Calculated properties

Compound & Symmetry & Method & Remark & Highest-frequency Γ mode without LO–TO splitting [cm-1] & measured \\
\hline
Ba$_2$HfSe$_4$ (barium hafnium selenide) & I4/mmm, no. 139 & r2SCAN+rVV10 & without LO-TO splitting & 242 & - \\
FeV(P$_2$O$_7$)$_2$ & P1, no. 1 & r2SCAN+U & without LO-TO splitting & 1249 & - \\
Hg$_2$SnSe$_4$ (mercury tin selenide) & I$\bar{4}$, no. 82 & r2SCAN+rVV10 & without LO-TO splitting & 237 & - \\
B2 CsAu & - & r2SCAN & without LO-TO splitting & 57 & - \\
Co-Ni compound Co$_3$Ni$_4$ & I4/mmm, no. 139 & r2SCAN & without LO-TO splitting & 292 & - \\
C$_5$H$_6$BiCl$_4$N & Cc, no. 9 & r2SCAN+rVV10 & without LO-TO splitting & 3372 & - \\
V$_3$Zn$_2$N (vanadium zinc nitride) & P4$_1$32, no. 213 & r2SCAN & without LO-TO splitting & 622 & - \\
K$_3$B$_6$O$_{10}$Cl & R3m, no. 160 & r2SCAN & without LO-TO splitting & 1434 & - \\
βII-Li$_2$MnSiO$_4$ & - & r2SCAN+U & without LO-TO splitting & 923 & - \\
Dy3TaO7 & C2221 & r2SCAN & without LO-TO splitting & 892 & - \\
Rb$_2$LaReN$_4$ (rubidium lanthanum rhenium nitride) & I$\bar{4}$, no. 82 & r2SCAN & has imaginary modes; without LO-TO splitting & 972 & - \\
TmN (thulium nitride) & Fm$\bar{3}$m, no. 225 & r2SCAN & without LO-TO splitting & 205 & - \\
Ba$_5$P$_5$I$_3$ & C2/m, no. 12 & r2SCAN+rVV10 & without LO-TO splitting & 491 & - \\
Ag$_2$GeO$_2$F$_2$ & C2/m, no. 12 & r2SCAN & has imaginary modes; without LO-TO splitting & 654 & - \\
TbFeO3 & Pnma & PBEsol+U & without LO-TO splitting & 626 & - \\
Ba$_2$CuSi$_2$O$_7$ & C2/c, no. 15 & r2SCAN & has imaginary modes; without LO-TO splitting & 1000 & - \\
AgInSnS4 & Imma & r2SCAN & without LO-TO splitting & 352 & - \\
ZnInGaTe$_2$Se$_2$ & C2, no. 5 & r2SCAN+rVV10 & without LO-TO splitting & 237 & - \\
Ca$_2$CuScO$_3$Se & P4/nmm, no. 129 & r2SCAN & has imaginary modes; without LO-TO splitting & 687 & - \\
Sr-Ca-Au-Bi compound SrCaAuBi & F$\bar{4}$3m, no. 216 & r2SCAN+rVV10 & without LO-TO splitting & 150 & - \\
Ta-Mn-Co-Ga compound TaMnCoGa & F$\bar{4}$3m, no. 216 & r2SCAN & without LO-TO splitting & 292 & - \\
CaTeO4 & Pbcn & r2SCAN & without LO-TO splitting & 798 & - \\
Ca$_2$LaAgS$_4$ (calcium lanthanum silver sulfide) & P2/m, no. 10 & r2SCAN & has imaginary modes; without LO-TO splitting & 294 & - \\
RbLi2(BH4)3 & P6222 & r2SCAN & has imaginary modes; without LO-TO splitting & 2474 & - \\
CsIn$_5$S$_8$ (cesium indium sulfide) & C2/m, no. 12 & r2SCAN & without LO-TO splitting & 341 & - \\
Zn$_4$MnTe$_5$ (zinc manganese telluride) & I$\bar{4}$, no. 82 & r2SCAN+rVV10 & without LO-TO splitting & 199 & - \\
Ca$_8$N$_4$S & F$\bar{4}$3m, no. 216 & r2SCAN & without LO-TO splitting & 489 & - \\
Ni-Cu compound Ni$_3$Cu & Pm$\bar{3}$m, no. 221 & r2SCAN & without LO-TO splitting & 291 & - \\
spinel MgGa$_2$O$_4$ & Fd$\bar{3}$m, no. 227 & r2SCAN & without LO-TO splitting & 703 & MgGa2O4 (alloy, Fd-3m): highest zone-centre phonon 744 cm⁻¹ (Raman) \\
Mo-Ru compound MoRu$_3$ & P$\bar{6}$m2, no. 187 & r2SCAN & without LO-TO splitting & 227 & - \\
La(HCO$_2$)$_3$ & R3m, no. 160 & r2SCAN & without LO-TO splitting & 3022 & - \\
Sr3SbBO3 & P63/mmc & r2SCAN & without LO-TO splitting & 1229 & - \\